{"compound": "YRh2PdGa4", "space_group": "R-3m", "method": "PBEsol", "minimum optical phonon frequency ω_min at the Γ point (imaginary modes negative) [cm-1]": 89.64}
{"compound": "MgGa2Se3Te", "space_group": "C2", "method": "HSE06", "mean atomic volume [Å3/atom]": 27.4}
{"compound": "AuAg2S2", "space_group": "I4/mmm", "method": "SCAN+rVV10", "electronic density of states near the Fermi level (within about 0.2 eV) [states/eV per atom]": 0.204}
{"compound": "CaMg6Y2", "space_group": "P-31m", "system": "neutral Ca vacancy defect (Vac_Ca), 54-atom supercell", "method": "HSE06", "electronic density of states near the Fermi level (within about 0.4 eV) [states/eV per atom]": 0.677}
{"compound": "YB", "space_group": "Cmcm", "method": "LDA", "electronic density of states near the Fermi level (within about 0.4 eV) [states/eV per atom]": 0.684}
{"compound": "ordered Ga0.75Al0.25Se0.5S0.5", "space_group": "P3m1", "system": "neutral Al vacancy defect (Vac_Al), 32-atom host supercell, chemical potentials taken from the elemental phases", "method": "HSE06+D3(BJ)", "remark": "doubtful: it includes the strain energy of another functional's geometry", "E_form [eV]": 3.71}
{"compound": "NbAu2", "space_group": "P6/mmm", "system": "Pt dopant on an Au site (Pt_Au), with 8.33% platinum", "method": "PBEsol", "electronic density of states near the Fermi level (within about 0.4 eV) [states/eV per atom]": 0.319}
{"compound": "Rh6Zn5B", "space_group": "Immm", "system": "(001) surface, 6.1 Å film", "method": "HSE06", "work function Φ [eV]": 4.72}
{"compound": "ordered Ga0.5Al0.5N", "space_group": "Cm", "method": "SevenNet-l3i5 (machine-learned potential)", "mean atomic volume [Å3/atom]": 11.2}
{"compound": "Co6GaAl5", "space_group": "Cmmm", "system": "(010)-oriented surface, d_slab = 12.0 Å", "method": "r2SCAN", "surface energy γ [J/m^2]": 2.39}
{"compound": "CaPt3Si", "space_group": "I4mm", "method": "HSE03", "mean atomic volume [Å3/atom]": 17.8}
{"compound": "NaFeS2O8", "space_group": "C2/m", "experiment": "a = 8.02, b = 5.14, c = 7.18 Å (on the paper's own axes)", "method": "r2SCAN", "remark": "not the ground state; doubtful", "lattice parameter c [angstrom]": 7.081}
{"compound": "KHfO3", "space_group": "C2/m", "method": "HSE06", "unit-cell parameter a [angstrom]": 11.06, "cell parameter along the b axis [angstrom]": 4.116, "lattice parameter c [angstrom]": 7.209, "mass per unit volume [g/cc]": 6.185, "mean NN distance [angstrom]": 2.028, "conventional-cell β [degrees]": 119.7}
{"compound": "WCo2Al", "space_group": "P4/mmm", "method": "PBEsol", "minimum optical phonon frequency ω_min at the Γ point (imaginary modes negative) [cm-1]": 157.8}
{"compound": "SrMn2F6", "space_group": "P-31m", "method": "HSE06", "total magnetic moment per atom [μB per atom]": 1.11}
{"compound": "Mn3Co7", "space_group": "P4/mmm", "method": "PBEsol", "remark": "not the ground state; doubtful", "mean atomic volume [Å3/atom]": 10.2}
{"compound": "Pb4CdS5", "space_group": "I4", "method": "PBEsol", "average electron effective mass [m_0]": 0.20}
{"compound": "Zr5Sb3", "space_group": "P63/mcm", "system": "neutral Zr vacancy defect (Vac_Zr) (5-fold site), 32-atom supercell", "method": "r2SCAN", "average outward breathing displacement of the defect's nearest neighbours [angstrom]": -0.104, "max. displacement of host atoms [angstrom]": 0.231}
{"compound": "Sc2RhGa3", "space_group": "P63/mmc", "system": "(10-10)-oriented surface, d_slab = 9.1 Å", "method": "PET-OMat-S (machine-learned potential)", "surface energy γ [J/m^2]": 1.05}
{"compound": "Ag4SnSb", "space_group": "P4/mmm", "system": "(110)-oriented surface, d_slab = 7.8 Å", "method": "r2SCAN+D3(BJ)", "work function Φ [eV]": 4.47}
{"compound": "Ta5Mn4Fe", "space_group": "P4/mmm", "system": "(110)-oriented surface, d_slab = 4.3 Å", "method": "HSE06", "computed electronic band gap [eV]": 0.00}
{"compound": "Zr4NbCN4", "space_group": "Cm", "system": "neutral Zr vacancy (site 1 of 4), 30-atom cell, from the pure elements", "method": "PBEsol", "E_form [eV]": 3.75}
{"compound": "Mg4Bi2N", "space_group": "I4/mmm", "method": "MVS", "computed electronic band gap [eV]": 0.00}
{"compound": "BaCa2MgSe4", "space_group": "Cmcm", "system": "I substituting for Se (next to 2 Mg), 12.5% I", "method": "PBEsol", "remark": "doubtful", "net spin magnetization integrated over the cell [Bohr magnetons]": 0.364, "largest atomic spin magnetic moment [Bohr magnetons]": 0.069}